[PBEsol] OsTlO₃ in R3̄, (112̄0)-oriented surface, film thickness 10.9 Å: ionisation energy = 4.2 eV
[HSE12] NbSe₂ in P6₃/mmc: density of states within about 0.4 eV of the Fermi energy = 0.485 states/eV per atom
[r2SCAN] MgPd₅Ag₄ in P4/mmm, (101)-oriented surface, film thickness 6.2 Å: electron work function = 4.4 eV
[PET-OMat-S (machine-learned potential)] In₂BiTe in Cmcm (remark: without LO-TO splitting): top zone-centre optical mode = 129 cm^-1
[PBEsol] LaIn, (110)-oriented slab, thickness ≈ 14 Å, Ag substituted for the outermost In: theoretical VBM–CBM gap = 0.0 eV
[r2SCAN] ZrNbSb in Pnma, (100)-oriented surface, film thickness 7.3 Å: theoretical VBM–CBM gap = 0.0 eV
[HSE06] SrBe₂N₂ in I4/mcm: theoretical VBM–CBM gap = 3.1 eV
[HSE12s] CoNiInSb in P2₁, (100)-oriented surface, film thickness 4.9 Å (remark: doubtful): electron work function = 4.3 eV
[PBEsol] trirutile-type MgBi₂O₆, Li(Bi), 1 in every 8 substituted (remark: doubtful: the cell isn't fully relaxed): total spin moment per cell = 0.000 μ_B, largest local magnetic moment (spin contribution) = 0.003 μ_B
[HSE06] Si7C3 in Cm, Bi substituting for Si (site 4 of 7), 1 in 21: ΔE_sub = 2.2 eV
[HSE06] TiTa₆W in Pm3̄: density of states within about 0.4 eV of the Fermi energy = 0.638 states/eV per atom
[HSE06] rock-salt CdS in Fm3̄m, As(Cd), 1 in every 27 substituted (remark: doubtful: it includes the strain energy of another functional's geometry): ΔE_sub = 1.7 eV
[PBEsol] Zr₁₀AlSn₅ in Amm2, two solute atoms far from each other: density of states within about 0.4 eV of the Fermi energy = 0.625 states/eV per atom, pair binding energy (negative = bound) = 0.036 eV
[LDA] Sr₂NiTeO₆ in I4/m, neutral v(Sr), 30-atom host supercell (remark: not the ground state; doubtful: the moment doesn't fit the electron count, so bands are partly filled on this k-mesh): total spin moment per cell = 7.431 μ_B, largest local magnetic moment (spin contribution) = 1.670 μ_B
[LDA] PtCuAl₆ in P4/mmm, neutral Cu(Al) (site 1 of 3), vs. pure elements, 32 atoms/cell (remark: doubtful: it includes the strain energy of another functional's geometry): ΔE_f = 0.2 eV
[PBEsol] CoPdSi₄ in R3̄m, neutral Si(Co), 24-atom host supercell: density of states within about 0.4 eV of the Fermi energy = 0.294 states/eV per atom
[LDA] Y₅InSe₄ in I4/m, neutral v(Y) (next to 1 In and 5 Se), vs. pure elements, 30 atoms/cell (remark: doubtful: it includes the strain energy of another functional's geometry): ΔE_f = 2.4 eV
[HSE06] TiTaNi2Si2 in Amm2, (010) surface, 7.9 Å film: electron work function = 4.4 eV
[mBEEF] KLaS₂ in R3̄m, (112̄0)-oriented surface, film thickness 12.7 Å: ionisation energy = 4.8 eV
[HISS] Hg₃ZnTe₄ in R3m, (112̄0)-oriented surface, film thickness 9.1 Å: theoretical VBM–CBM gap = 1.8 eV
[r2SCAN+rVV10] Pb₂TeS in Pmmm: theoretical VBM–CBM gap = 0.4 eV
[LDA] CaY₈ in I4/mmm (remark: doubtful: it includes the strain energy of another functional's geometry): E_f = 0.1 eV atom⁻¹
[MS-B86bl] Ti₂TaAl₃ in Cmmm (remark: doubtful: it includes the strain energy of another functional's geometry): E_f = -0.4 eV atom⁻¹
[LDA] GeS in P3m1, atomically thin sheet, layer count 3 (remark: doubtful): ionisation energy = 6.1 eV [lab value: GeS (orthorhombic layered, Pnma): ionisation energy = 5.74 eV (XPS)]
[r2SCAN] Mg4NiO5 in C2/m, Fe substituting for Ni, 1 in 5: length of lattice vector a = 9.853 Å, length of lattice vector b = 2.970 Å, unit-cell edge length c = 7.278 Å, ⟨d_NN⟩ (dopant site, 6-fold coordination) = 2.139 Å, per-atom volume change ΔV/V_0 = 0.470 %
[r2SCAN] AuTlS₂ in P4/mbm, Sn(Tl), 1 in every 8 substituted: ΔE_sub = 1.1 eV
[BEEF-vdW] Sr₃CaAl₈ in P3m1, neutral v(Al) (site 1 of 4), vs. pure elements, 36 atoms/cell (remark: doubtful: it includes the strain energy of another functional's geometry): ΔE_f = 1.3 eV
[HSE06] TaRu₃B in Pm3̄m: density of states within about 0.4 eV of the Fermi energy = 0.203 states/eV per atom
[PBEsol] Co₃Pd in I4/mmm, (100)-oriented surface, film thickness 3.6 Å: density of states within about 0.2 eV of the Fermi energy = 1.219 states/eV per atom, spin polarization near E_F = -71.90 %, largest local magnetic moment (spin contribution) = 1.950 μ_B
[HSE06] Ca₂Pb₄Te₂Se₃S in Pmmm: E_f = -1.0 eV atom⁻¹
[r2SCAN] La₅AuSn₂ in Pbam: density of states within about 0.4 eV of the Fermi energy = 0.887 states/eV per atom
[HSE06] SrAgO₂ in C2/m: hole effective mass m_h* harmonically averaged over directions = 0.882 mₑ